Formation energy: calculated and measured

(N2H6)(C2O2N8) (P-1): calculated: rVV10 0.047 eV/atom; r²SCAN+D3(BJ) 0.043 eV/atom; r²SCAN+rVV10 0.038 eV/atom; PBEsol+D3 -0.335 eV/atom | expt.: 425.7 kJ/mol, or 0.2206 eV/atom (formation enthalpy, oxygen bomb combustion calorimetry)
GdPb3 (Pm-3m): calculated: GGA-PBE -0.338 eV/atom; r²SCAN+rVV10 -0.402 eV/atom; r²SCAN -0.383 eV/atom | expt.: -42.88 kcal/mol, or -0.4649 eV/atom (formation enthalpy, AuCu3 type, 298 K, DTA)
GdGa2 (P6/mmm): calculated: r²SCAN -0.744 eV/atom; PET-OMat-S (machine-learned potential) -0.658 eV/atom; GGA-PBEsol -0.704 eV/atom; GGA-PBE -0.653 eV/atom | expt.: -218.4 kJ/mol, or -0.7545 eV/atom (formation enthalpy, high-temperature direct synthesis calorimetry)
Magnéli phase Ti5O9: calculated: r²SCAN -3.284 eV/atom; r²SCAN+U -3.253 eV/atom; HSE -3.156 eV/atom; r²SCANh -3.321 eV/atom | expt.: -4319.5 kJ/mol, or -3.1978 eV/atom (formation enthalpy, 298 K)
Cs2NaCeCl6 (Fm-3m): calculated: r²SCAN+U -2.455 eV/atom; r²SCAN -2.455 eV/atom; r²SCAN+rVV10 -2.505 eV/atom | expt.: -2389 kJ/mol, or -2.476 eV/atom (formation enthalpy, ideal cryolite (elpasolite), cubic, single crystal, 298 K, solution calorimetry with thermochemical cycle)
ThCo5 (P6/mmm): calculated: PET-OMat-S (machine-learned potential) -0.132 eV/atom; GGA-PBE -0.138 eV/atom; r²SCAN -0.035 eV/atom; GGA-PBEsol -0.131 eV/atom | expt.: -102 kJ/mol, or -0.176 eV per atom (formation enthalpy, give or take 0.024, by direct synthesis calorimetry); -102 kJ/mol, or -0.1762 eV/atom (formation enthalpy, high-temperature direct synthesis calorimetry)
Heusler Co2MnSn: calculated: r²SCAN -0.132 eV/atom; HSE -0.151 eV/atom; PBE0 -0.162 eV/atom; SOGGA -0.163 eV/atom; LDA -0.057 eV/atom; rev-vdW-DF2 -0.093 eV/atom; r²SCAN+D3 -0.17 eV/atom; r²SCAN+rVV10, corrected for spin-orbit coupling -0.164 eV/atom | expt.: -62.5 kJ/mol, or -0.162 eV per atom (formation enthalpy, give or take 0.029, at 298 K, by direct synthesis calorimetry)
fluorite-type YH2: calculated: r²SCANh -0.81 eV/atom; GGA-PBE -0.712 eV/atom; HSE -0.801 eV/atom; PBE0 -0.782 eV/atom; r²SCAN -0.799 eV/atom; r²SCAN+rVV10 -0.824 eV/atom; GGA-PBEsol -0.791 eV/atom; SCAN -0.814 eV/atom | expt.: -226 kJ/mol, or -0.781 eV/atom (formation enthalpy, from hydrogen-saturated metal and H2 gas, van't Hoff plot)
CdI2-type MgBr2: calculated: HSE06+D3 -1.674 eV/atom; PBE+D3(BJ) -1.747 eV/atom; LDA -1.888 eV/atom; PET-OMAD-S+D3(BJ) (machine-learned potential) -1.773 eV/atom; r²SCAN+D3(BJ) -1.908 eV/atom; vdW-DF3-opt2 -1.539 eV/atom; r²SCAN+rVV10 -1.713 eV/atom; PBEsol+D3(BJ) -1.907 eV/atom | expt.: -519 kJ/mol, or -1.79 eV/atom (formation enthalpy, 298 K); -524 kJ/mol, or -1.81 eV/atom (formation enthalpy, 298 K); -524.3 kJ/mol, or -1.811 eV/atom (formation enthalpy, hexagonal, 298 K); -123.7 kcal/mol, or -1.788 eV/atom (formation enthalpy, CdI2 type, 298 K)
rock-salt NaH: calculated: PBE0 -0.238 eV/atom; r²SCAN+D4 -0.312 eV/atom; LDA -0.3 eV/atom; BEEF-vdW, with its ensemble's spread -0.234 eV/atom; HSE -0.226 eV/atom; r²SCAN -0.288 eV/atom; GGA-PBEsol -0.22 eV/atom; BLYP -0.268 eV/atom | expt.: -56.41 kJ/mol, or -0.2923 eV/atom (formation enthalpy, 298 K)
LaH3O3 (P63/m): calculated: MACE-MPA-0 (machine-learned potential) -2.113 eV/atom; LDA -2.253 eV/atom | expt.: -1415.5 kJ/mol, or -2.0958 eV/atom (formation enthalpy); -1410 kJ/mol, or -2.0877 eV/atom (formation enthalpy, 298.15 K); -345 kcal/mol, or -2.137 eV/atom (formation enthalpy)
α-TiBr3: calculated: rVV10 -1.512 eV/atom; LDA -1.627 eV/atom; r²SCAN+D3(BJ) -1.641 eV/atom; HSE06+D3(BJ) -1.663 eV/atom; r²SCAN+rVV10 -1.437 eV/atom; BEEF-vdW -1.407 eV/atom; PBE+D3(BJ) -1.446 eV/atom | expt.: -131.5 kcal/mol, or -1.426 eV/atom (formation enthalpy, BiI3 type, 298 K); -553 kJ/mol, or -1.43 eV/atom (formation enthalpy, BiI3 type); -546.4 kJ/mol, or -1.416 eV/atom (formation enthalpy, 298 K)